DFT results

Task: estimate the PBE result for spinel zinc indate [#227] (uniaxially strained by +1% along [111]).
Answer: average volume per atom 13.3 A^3/atom

Q: What does revPBE give for tetragonal InTe [I4/mcm]?
A: The average volume per atom is 35.9 A^3/atom.
As measured, InTe (Fm-3m) has a volume of 29.22 Å³/atom (diffraction).

Task: estimate the revTPSS result for Ru2PtNiAl4 [R-3m].
Answer: average volume per atom 13.0 A^3/atom

Task: estimate the PBE result for barium metastannate [#87].
Answer: average volume per atom 17.6 A^3/atom
As measured, BaSnO3 (Pm-3m) has a volume of 13.87 Å³/atom (diffraction).

Q: What does EAM (force field) give for B2 AgMg?
A: The average volume per atom is 19.7 A^3/atom.
When AgMg (Pm-3m) is measured, the volume is 16.85 Å³/atom (diffraction).

Task: estimate the SevenNet-l3i5 (machine-learned potential) result for Co₂PtAl₂ [#139].
Answer: average volume per atom 12.4 A^3/atom

Task: estimate the r2SCAN result for hafnium titanate [#14].
Answer: average volume per atom 11.5 A^3/atom

Task: estimate the GFN1-xTB (tight binding) result for SnGe₇ [#156].
Answer: average volume per atom 25.2 A^3/atom

Task: estimate the LDA result for In₂TeSe [#187] (biaxially strained by +4.5% in the (0001) plane).
Answer: average volume per atom 33.1 A^3/atom

Task: estimate the PBEsol result for Ti₃IrSi₄ [#6] (uniaxially strained by -1% along [001]).
Answer: average volume per atom 14.1 A^3/atom

Q: What does MACE-MPA-0 (machine-learned potential) give for RuCoNiSi6 [P3m1] (at 4.5 GPa)?
A: The average volume per atom is 13.5 A^3/atom.

Task: estimate the PBE+U result for EuPb₆F₁₂Br₂ [#174].
Answer: average volume per atom 18.5 A^3/atom